Simulation summary

compound, space group, case, expt., method, remark, result
Mo2Al3, "I4/mmm, No. 139", -, -, LAK, -, density of states within about 0.2 eV of the Fermi energy 0.429 states/eV per atom
MnPd8, "I4/mmm, No. 139", spins alternating (110) planes, -, r2SCAN, -, density of states within about 0.4 eV of the Fermi energy 1.122 states/eV per atom; largest atomic spin magnetic moment 4.282 μB
ordered K0.75Na0.25Cl2F, "I4/mmm, No. 139", -, -, HSE06, -, mean atomic volume 24.1 Å³/atom
ε-Bi2O3, Pccn, -1.2% biaxial strain in the (001) plane, -, PBEsol, -, hole effective mass (harmonic mean over directions) 0.740 mₑ; E_strained − E_unstrained 1.977 meV per atom; ⟨σ∥⟩ (tension positive) -1.217 GPa
MoCu, Pnma, -, -, HISS, -, calculated bandgap energy 0.00 eV
CsZn4Bi2As, "P4/mmm, No. 123", -, -, r2SCAN, -, density of states within about 0.2 eV of the Fermi energy 0.142 states/eV per atom
TaCo5Zn4, "P4/mmm, No. 123", -, -, MACE-MPA-0 (machine-learned potential), doubtful: the cell is unstable against strain in DFT, K0 164 GPa
TaWCo3, "Cc, No. 9", -, -, EAM (force field), doubtful: it relaxed to a cell whose proportions differ from the given one's by over 8%, mean atomic volume 13.2 Å³/atom
Co7Sn, Fm-3m, -, -, OFR2, doubtful, density of states within about 0.2 eV of the Fermi energy 0.995 states/eV per atom
Cu2Ge3, "P63/mmc, No. 194", -, -, HSE06, -, K0 91 GPa
SrAu4Bi4, "I4/m, No. 87", -, -, LDA, -, mean atomic volume 25.8 Å³/atom
Ca8Co, Fm-3m, +1.5% uniaxial strain along [110], -, r2SCAN, -, mean atomic volume 38.7 Å³/atom
ScHf3C2Se2, "P3m1, No. 156", -, -, MACE-MPA-0 (machine-learned potential), -, Voigt–Reuss–Hill shear modulus 98.90 GPa; polycrystalline Young's modulus (Hill) 245.3 GPa; second-order elastic constant C11 301.1 GPa; second-order elastic constant C12 93.23 GPa; second-order elastic constant C13 94.13 GPa; second-order elastic constant C33 255.4 GPa
MgZr3N4, "I4/mmm, No. 139", -, -, LAK, -, density of states within about 0.2 eV of the Fermi energy 0.216 states/eV per atom
Cr2FePt9, "P4/mmm, No. 123", -, -, PBEsol+DMFT, -, largest screened d-shell local moment in the paramagnetic phase 3.577 μB; maximum instantaneous local moment of a d shell 3.809 μB
MgBeSi2As4, "I-4, No. 82", -2% biaxial strain in the (001) plane, -, HSE06, doubtful, effective mass of electrons 0.31 mₑ
LaIr2Ga2, "P4/nmm, No. 129", -, -, HSE06, -, density of states within about 0.2 eV of the Fermi energy 0.345 states/eV per atom; Voigt–Reuss–Hill shear modulus 44.13 GPa; polycrystalline Young's modulus (Hill) 120.2 GPa; second-order elastic constant C11 217.3 GPa; second-order elastic constant C12 93.66 GPa; second-order elastic constant C13 118.6 GPa
Ba3CaSn2O9, "P-3m1, No. 164", -1% biaxial strain in the (10-10) plane, -, vdW-DF2, -, density of states within about 0.4 eV of the Fermi energy 0.903 states/eV per atom; E_strained − E_unstrained 1.900 meV per atom; ⟨σ∥⟩ (tension positive) -1.713 GPa
C3H6NSb, "C2/c, No. 15", at 3 GPa, "C3H6NSb (C2/c) at ambient pressure: volume = 12.48 Å³/atom (173 K, diffraction)", rVV10, -, mean atomic volume 10.1 Å³/atom
NbAuGa, "P-6m2, No. 187", -, -, LDA, -, mean atomic volume 16.1 Å³/atom
RhPtCuAl3, Pmm2, on the lattice of NiPtCuAl3, -, optB88-vdW, -, density of states within about 0.2 eV of the Fermi energy 0.498 states/eV per atom
manganese mononitride, "I4/mmm, No. 139", +2% biaxial strain in the (001) plane, -, PBEsol+DMFT, -, largest screened d-shell local moment in the paramagnetic phase 3.533 μB; maximum instantaneous local moment of a d shell 3.738 μB
MoAlGe, "I4mm, No. 107", -, -, SCAN, -, density of states within about 0.2 eV of the Fermi energy 0.633 states/eV per atom; average Fermi velocity 3.094 10⁵ m/s
Cu2BiSbS2F4, "Amm2, No. 38", -, -, AM05, doubtful, hole effective mass (harmonic mean over directions) 2.741 mₑ
B2 MnRh, -, -, -, optB88-vdW, -, net spin moment 2.03 μB/atom
Ga2Al4P3Sb3, "P-4m2, No. 115", "-3.6% biaxial strain in the (001) plane, other dimensions held", -, PBEsol, doubtful: the gap is so narrow that the bands may be inverted, hole effective mass (harmonic mean over directions) 0.207 mₑ
beta-Zn2V2O7, C2/m, +5.4% shear strain between [010] and [100], -, DD-RSH-CAM, -, calculated lowest direct bandgap 5.571 eV
ordered Mg0.4Cd0.4Hg0.2Te, "Cm, No. 8", -2% biaxial strain in the (001) plane, -, PBEsol, -, calculated bandgap energy 0.90 eV
ordered Bi2Se1.5Te1.5, "R3m, No. 160", +2.4% uniaxial strain along [11-20], -, rev-vdW-DF2, doubtful: the gap is so narrow that the bands may be crossed or inverted, calculated lowest direct bandgap 0.099 eV
Ba2AcLaO4I2, "Cm, No. 8", -, -, r2SCAN, -, mean atomic volume 27.0 Å³/atom
ordered Hf0.5Zr0.5Cr3N4, "Fmmm, No. 69", -, -, r2SCAN, not the ground state, net spin moment 1.08 μB/atom
Nb2Ru3, I4/mmm, -, "Nb2Ru3 (phase not stated): band gap = 0 eV (a metal, no gap)", r2SCAN, -, calculated bandgap energy 0.00 eV